Calculated properties

[r2SCANh] monoclinic Pb4Sn4Se2Te3S3 (Pm, monoclinic) (remark: doubtful): calculated minimum direct energy gap = 0.507 eV
[HSE06] orthorhombic Zn5CdGeO8 (Immm, orthorhombic), in the unit cell of Zn5CdSnO8: calculated minimum direct energy gap = 2.175 eV, median optical transition energy = 10.06 eV
[HSE06] antiperovskite Sr3SnO (Pm-3m): calculated minimum direct energy gap = 0.223 eV, median optical transition energy = 3.010 eV
[mTASK] monoclinic LiNaBi2S4 (P2/m, monoclinic): calculated minimum direct energy gap = 2.750 eV
[vdW-DF-C09] hexagonal GaAlS2 (P-6m2, hexagonal): calculated minimum direct energy gap = 2.093 eV
[PBEsol] rhombohedral Cu3AuS2 (R32, rhombohedral), under uniaxial strain of +4.5% in the [0001] direction, other dimensions fixed: calculated minimum direct energy gap = 1.269 eV
[optB88-vdW] rhombohedral ZrSn2S3Se3 (R3, rhombohedral): calculated minimum direct energy gap = 0.772 eV
[r2SCAN] tetragonal scheelite BVO, -1% strain applied along the [001] axis: calculated minimum direct energy gap = 2.477 eV
[r2SCAN] Cs2HgSe2 (C2/m), -1.2% biaxial strain in the (001) plane (remark: doubtful): calculated minimum direct energy gap = 2.095 eV; vs expt.: Cs2HgSe2 (Pbam): optical gap = 3.0 eV (at an unstated temperature, by diffuse reflectance, on a powder)
[r2SCANh] trigonal Pt4SnS6Se4 (P3m1, trigonal), pressure: 0.5 GPa: calculated minimum direct energy gap = 1.354 eV
[rev-vdW-DF2] BiOF (P3m1): calculated minimum direct energy gap = 2.568 eV; vs expt.: BiOF (P4/nmm): band gap = 3.6 eV (direct)
[HSE06+D3] CO2 (Pnma), at 0.5 GPa: calculated minimum direct energy gap = 8.498 eV, direction-averaged hole mass mh (harmonic mean) = 3.722 m₀
[GW (G₀W₀@r2SCAN)] trigonal InAlAs2 (P3m1, trigonal), (11-20) in-plane biaxial strain of -2%: calculated minimum direct energy gap = 1.683 eV
[HSE06@PBE] orthorhombic TaSb2PO10 (Fmmm, orthorhombic), pressure: 8 GPa: calculated minimum direct energy gap = 4.153 eV
[TASK] trigonal Cd2Pb2Se3Te (P3m1, trigonal), in the unit cell of Cd2Hg2Se3Te: calculated minimum direct energy gap = 2.283 eV
[r2SCAN+rVV10] trigonal Li2TiI6 (P-31m, trigonal): calculated minimum direct energy gap = 1.153 eV